Computed values

- C16H2Br2F10N4 in P-1, P = 2 GPa: HISS theoretical minimum direct energy gap 3.064 eV, hole effective mass m_h* harmonically averaged over directions 2.206 m_e
- ordered Sn0.8Ge0.2Te in I4, ε_biax = +3% in the (001) plane, all other strains zero: r2SCAN theoretical minimum direct energy gap 0.764 eV
- CdSnO3 in R-3, cell parameters taken from MgSnO3: DD-RSH-CAM theoretical minimum direct energy gap 4.655 eV; vs experimental value: unstrained CdSnO3 (ilmenite, R-3): band gap 3.07 eV
- Ca2Zn3S3Te2 in R3m: HSE06 theoretical minimum direct energy gap 1.498 eV
- ZrSn2PtSe8 in P2/m, P = 4 GPa: HSE12 theoretical minimum direct energy gap 1.097 eV
- C7H4BrNS in P21: GW (G0W0@PBEsol) theoretical minimum direct energy gap 4.574 eV
- HfSSe in P63mc, +0.75% uniaxial strain along [1-100]: HSE06 theoretical minimum direct energy gap 2.376 eV
- ZnZrN2 in I41/amd: HSEsol theoretical minimum direct energy gap 2.442 eV
- C13H10N4S5 in C2, P = 0.5 GPa: HSE06+D3(BJ) theoretical minimum direct energy gap 1.122 eV
- ScTaO4 in Cmmm, +2% [010] uniaxial strain, lateral dimensions fixed: B3LYP theoretical minimum direct energy gap 4.153 eV
- ordered Ge0.5Si0.5O2 in C2221, (010)-plane biaxial strain: +1%: PBEsol theoretical minimum direct energy gap 4.342 eV
- TlPbBr3 in R-3c: HSE06 theoretical minimum direct energy gap 3.066 eV, energy relative to the Pnma phase 19.71 meV per atom
- wurtzite ZnTe in P63mc, ε_biax = -2.4% in the (10-10) plane, all other strains zero: LDA (remark: doubtful: the result may owe much to the strain of another method's geometry) theoretical minimum direct energy gap 1.173 eV; vs experimental value: ZnTe (P63mc): band gap 2.3 eV (nanostructure, micro-photoluminescence of single nanowires at room temperature)
- NaHTe in P21/m: r2SCAN theoretical minimum direct energy gap 2.579 eV
- BaHfS4 in C2/c: PBEsol0 theoretical minimum direct energy gap 3.629 eV
- BaTa2As2O11 in R-3m, under +4.5% shear between [1-100] and [11-20]: HSE06 theoretical minimum direct energy gap 4.254 eV
- C4H6N6O3 in C2/c: LDA theoretical minimum direct energy gap 2.167 eV
- TiSnPtSe6 in P3m1, +1% uniaxial strain along [1-100]: HSE06+D3(BJ) (remark: doubtful) theoretical minimum direct energy gap 0.565 eV
- BF2 in P21/c, at 0.5 GPa: LDA theoretical minimum direct energy gap 4.649 eV
- BaCaGeS4 in P21/m: GW (G0W0@r2SCAN) theoretical minimum direct energy gap 4.393 eV
- ordered In0.25Al0.75N in Pm, ε_biax = +3% in the (001) plane, all other strains zero: HSE06@PBE theoretical minimum direct energy gap 3.034 eV
- LuWN3 in R3c: HSE06 theoretical minimum direct energy gap 2.692 eV
- PbCO3 in Pmmn, at 4 GPa: revPBE0 theoretical minimum direct energy gap 6.128 eV; vs experimental value: PbCO3 (Pnma) at ambient pressure: band gap 4.4 eV
- Zr2Hf2PtSe10 in P3m1: HSE06 theoretical minimum direct energy gap 1.499 eV
- SrInCuS2Se in Cmcm: SCAN0 theoretical minimum direct energy gap 2.096 eV
- Pb3CdSe4 in Amm2: HSE06 theoretical minimum direct energy gap 1.148 eV, 50th-percentile optical transition energy 3.340 eV
- CO2 in Pnma, P = 1 GPa: HSE06+D3 theoretical minimum direct energy gap 8.543 eV
- AlSiO3 in P-31m, -2% [1-100] uniaxial strain: HSE06 theoretical minimum direct energy gap 7.212 eV, hole effective mass m_h* harmonically averaged over directions 0.791 m_e, strain energy per atom 4.643 meV per atom, axial stress under uniaxial loading (tensile positive) -7.006 GPa
- rhombohedral Se in R-3: HSE06+D3 (remark: doubtful: two programs disagree under rev-vdW-DF2) theoretical minimum direct energy gap 2.640 eV; vs experimental value: Se (P3221): smallest direct gap 1.95 eV (at an unstated temperature)
- Mg2InSbN4 in Pmn21: TASK theoretical minimum direct energy gap 2.231 eV
- ordered In0.5Al0.5P in P-4m2: rev-vdW-DF2 theoretical minimum direct energy gap 1.692 eV; vs experimental value: In0.5Al0.5P (alloy, F-43m): smallest direct gap 2.61 eV (film, 6e+17 carriers per cm³, p-type cladding layer in laser structure, photoreflectance)
- ordered Ga0.2In0.8As0.2Sb0.8 in Cm: HSE12s theoretical minimum direct energy gap 0.304 eV